First-principles data

1. trigonal ordered MoS1.5Se0.5 [P3m1]: PBE (remark: doubtful: it includes the strain energy of another functional's geometry) E_form -0.82 eV/atom
2. orthorhombic Cd8SSeTe6 [Pmm2], +1% equibiaxial strain in (100): PBE unit cell dimension a 4.531 Å, unit-cell parameter b 18.49 Å, lattice parameter c 6.500 Å, ρ 5.415 g/cm3, mean nearest-neighbour distance 2.755 Å, shortest Se–neighbor distance in the first coordination shell 2.713 Å
3. hexagonal HfB2: PET-MAD-S 1.6 (machine-learned potential) V/N 9.8 A^3/atom; vs observed: volume = 9.90 Å³/atom (diffraction)
4. NdCo2Ag7 [I4/mmm]: PBE V/N 20.2 A^3/atom